DFT results

K2HgSiTe4 (I-42m), +0.75% uniaxial strain along [001] by DFT-PBEsol (remark: doubtful) → harmonic average of the effective mass of holes over crystal directions 0.688 m0
hexagonal Y₂PbC (P6₃/mmc, hexagonal) by SevenNet-l3i5 (machine-learned potential) → Hill-averaged shear modulus GH 41.80 GPa, aggregate Young's modulus Y (VRH) 106.4 GPa, elastic stiffness constant C11 134.2 GPa, elastic stiffness constant C12 56.18 GPa, elastic stiffness constant C13 45.38 GPa, elastic stiffness constant C33 141.6 GPa
tetragonal Na₄UO₅ (I4/m, tetragonal) by SOGGA11 → ΔEf -1.95 eV per atom [experiment: formation enthalpy = -2457 kJ/mol (298.15 K, assessed value quoted from a thermodynamic review)]
monoclinic BaScAgSe₃ (P2₁/m, monoclinic), -1.6% biaxial strain in the (001) plane by DFT-r2SCAN → longest Ba–X distance (X = first-shell neighbor) 3.646 angstrom, lattice strain perpendicular to the (001) planes 1.698 %
orthorhombic Nb₃Ru₂Mo₃ (Immm, orthorhombic) by r2SCAN+rVV10 → volume per atom 15.8 Å^3/atom
tetragonal GeS₂ (P4₂/nmc, tetragonal), at 1 GPa by DFT-r2SCAN → electron band mass 0.24 m0
rhombohedral W₂CoAl₃ (R3̄m, rhombohedral) by DFT-r2SCAN → volume per atom 13.5 Å^3/atom
monoclinic Ir₂SbAsS₂ (P2₁, monoclinic), +2.25% shear strain between [100] and [010] by DFT-HSE06 → theoretical electronic band gap 2.10 eV
tetragonal Ag₂MnSiSe₄ (I4̄, tetragonal) by DFT-r2SCAN → maximum atom-resolved spin moment 4.356 μ_B
cubic TiPdNiGa (F4̄3m, cubic) by DFT-HSE06 → DOS near EF (about ±0.2 eV) 0.576 states/eV per atom, average electron speed at the Fermi level 4.252 10⁵ m/s
tetragonal CeRu₂As₂ (I4/mmm, tetragonal) by PBEsol+SOC → net magnetization 0.09 μ_B/atom [experiment: saturation moment per atom = 0.234 μB (powder, in a saturating field, along c, 2 K, high-field magnetisation along the easy axis)]
cubic AgPdSn (F4̄3m, cubic), on the lattice of AgAuSn by PET-OMat-S (machine-learned potential) → polycrystalline longitudinal sound velocity 2.884 km/s, transverse wave speed cT in a polycrystalline solid 0.935 km/s, θD from the mean sound velocity 111.1 K
tetragonal CsLaSn₂O₆ (P4/mmm, tetragonal), -0.5% uniaxial strain along [001] by DFT-PBEsol → electron band mass 0.18 m0
cubic MnSi (P2₁3, cubic), on the lattice of WSi by DFT-r2SCAN → average nearest-neighbor distance ⟨dNN⟩ 2.467 angstrom, avg. NN distance at the Mn site (13 neighbors) 2.782 angstrom
trigonal ReSn₂S₂Se₄ (P3m1, trigonal) by r2SCAN+rVV10 → ΔEf -0.11 eV per atom
Zn3HfRh8 (P3m1) by DFT (LDA) → DOS near EF (about ±0.4 eV) 0.744 states/eV per atom
orthorhombic V₄O₉ (Pnma, orthorhombic), +0.5% uniaxial strain along [010] by HISS (remark: doubtful) → theoretical electronic band gap 1.91 eV
B2 YbIn by DFT-PBEsol (remark: 4f levels left out) → theoretical electronic band gap 0.00 eV
anti-rutile Ti₂N, +2.4% biaxial strain in the (110) plane by r2SCAN+rVV10 → DOS near EF (about ±0.2 eV) 0.482 states/eV per atom
Ti3GaN2 (P63/mmc), at 2.5 GPa by DFT-HSE06 → theoretical electronic band gap 0.00 eV
Ba2UCoS6 (Fm-3m) by r2SCAN+SOC → net magnetization 0.09 μ_B/atom
tetragonal AuGaF₅ (P4/n, tetragonal) by PET-MAD-S 1.6 (machine-learned potential) (remark: doubtful: it includes the strain energy of another functional's geometry) → ΔEf -1.91 eV per atom
orthorhombic C₄H₁₀N₂O₄ (P2₁2₁2₁, orthorhombic) by DD-RSH-CAM → theoretical electronic band gap 9.68 eV [experiment: optical gap = 5.1 eV (single crystal, UV-vis absorbance and diffuse reflectance edge)]
tetragonal Co₃NiCu₂ (P4mm, tetragonal), +0.5% biaxial strain in the (001) plane by DFT (LDA) → DOS near EF (about ±0.2 eV) 1.014 states/eV per atom, spin polarisation near the Fermi level -63.64 %, maximum atom-resolved spin moment 1.535 μ_B